Calculated properties

Crystal  Symmetry  Case  Theory  Remark  Result  lab value
hexagonal barium zirconium selenide  -  -  revPBE  doubtful: it includes the strain energy of another functional's geometry  formation energy -1.70 eV atom⁻¹  -
FeSbS4  Cm  shear strain of +4.5% between the [010] and [001] directions  PBE+D3(BJ)  -  calculated bandgap energy 0.00 eV  -
La2NiVO6  P4/mmm  -  GGA-PBEsol  doubtful: it includes the strain energy of another functional's geometry  formation energy -2.63 eV atom⁻¹  -
Ga2Al2P3As  Amm2  shear strain of +1.8% between the [001] and [010] directions  GGA-PBEsol  -  mean NN distance 2.369 angstrom; d_min(As–first shell) 2.418 angstrom; maximum distance from As to its first-shell neighbors 2.438 angstrom  -
cubic cadmium selenide  F-43m  -  GGA-PBEsol  -  bulk modulus K 53 GPa  CdSe (P63mc): bulk modulus 53.4 GPa
PtAuSn2  P-3m1  -  PET-OMat-S (machine-learned potential)  without LO-TO splitting  maximum zone-center phonon frequency (no LO-TO splitting) 171 cm⁻¹  -
HfNb5C5  Cm  -  PET-OMat-S (machine-learned potential)  -  GH 146.8 GPa; Young's modulus E in the Hill approximation 360.6 GPa  -
ZrNbN2  P4/mmm  under biaxial strain of +1% in the (001) plane, other dimensions fixed  GGA-PBE  -  density of electronic states g(E) within roughly 0.2 eV on either side of the Fermi level 0.471 states/eV per atom; strain energy 4.514 meV atom⁻¹; direction-averaged in-plane stress σip (positive for tension) 6.425 GPa  -